Li3Ga4Se8 (space group P-4); r2SCAN+rVV10; atomic volume 23.7 Å3/atom
Mg6Pd (space group Cmcm); r2SCAN; atomic volume 20.6 Å3/atom
CuTe (space group R3m); r2SCAN+rVV10; atomic volume 23.8 Å3/atom; vs lab value: CuTe (Pmmn): volume 22.45 Å³/atom (diffraction)
hexagonal Pt₂Pd₃Y (space group P6/mmm); r2SCAN; atomic volume 17.8 Å3/atom
tetragonal Ti₄La₂BaNa₂O₁₃ (space group I4/mmm); r2SCAN; atomic volume 12.5 Å3/atom
orthorhombic InNi₂La₂ (space group Cmmm); r2SCAN; atomic volume 23.1 Å3/atom
rhombohedral MgLa₃LiO₆ (space group R3̄c); r2SCAN; atomic volume 13.0 Å3/atom
orthorhombic Mo₁₁Ta₁₂PdO₄₈ (space group Fmmm); r2SCAN+U; atomic volume 12.0 Å3/atom